Calculated properties

compound  symmetry  system  method  remark  result  experiment
Zr6SiGeO16  C2, No. 5  -  DFT (PBE)  -  mean distance from the Si site to its 4 nearest neighbours 1.679 Å  -
AlCu  Pmmn, No. 59  biaxially strained by +1.2% in the (010) plane  EAM (force field)  doubtful: it relaxed to a cell whose proportions differ from the given one's by over 8%  energy relative to the unstrained cell 1.012 meV/atom; mean in-plane stress, positive in tension 0.907 GPa  -
A-La2O3  -  biaxially strained by +3% in the (0001) plane  DFT (PBE)  -  hole mass (harmonic mean over directions) 1.641 m_e  -
Co2P  Fm-3m, No. 225  -  DFT (PBEsol)  -  bulk modulus 251 GPa  -
GaInB2N4  Cm, No. 8  -  GW (G₀W₀@PBE)  -  calculated band gap 3.07 eV  -
spinel AlV2O4  Fd-3m, No. 227  relaxed from Fd-3m  WC  -  net magnetic moment 0.58 μB/atom  -
ordered Ge0.25Si0.75  P3m1, No. 156  biaxially strained by -1.2% in the (0001) plane  PBE0  -  calculated smallest direct gap 2.266 eV  -
HfTa3CN3  Amm2  -  rVV10  -  density of states within about 0.2 eV of the Fermi level 0.293 states/eV per atom  -
cubic RbCdF3  Pm-3m, No. 221  -  DFT (PBEsol)  -  static dielectric constant 17.6  -
AlBNSb  R3m, No. 160  -  SevenNet-0 (machine-learned potential)  -  formation energy -0.25 eV/atom  -
Y2VAs2O2  P-6m2, No. 187  under 2.5 GPa  hybrid DFT (HSE06)  -  calculated band gap 0.00 eV  -
ordered Na0.5Li0.5H  P4/mmm, No. 123  biaxially strained by -2% in the (001) plane  DFT (PBEsol)  -  volume 10.7 Å³/atom  -
Cr2Te3  P-31c, No. 163  -  DFT (r2SCAN)  -  net magnetic moment 1.21 μB/atom  net moment 0.8 μB/atom (from magnetisation measurements)
YAg3Si2  P6/mmm, No. 191  -  DFT (r2SCAN)  -  density of states within about 0.2 eV of the Fermi level 0.361 states/eV per atom  -
HgTiNSb  P3m1, No. 156  under 2 GPa  CHGNet 0.3.0 (machine-learned potential)  -  volume 23.2 Å³/atom  -
ordered Hf0.25Zr0.75O2  P-4m2, No. 115  -  HSE06@PBE  -  calculated band gap 6.17 eV  -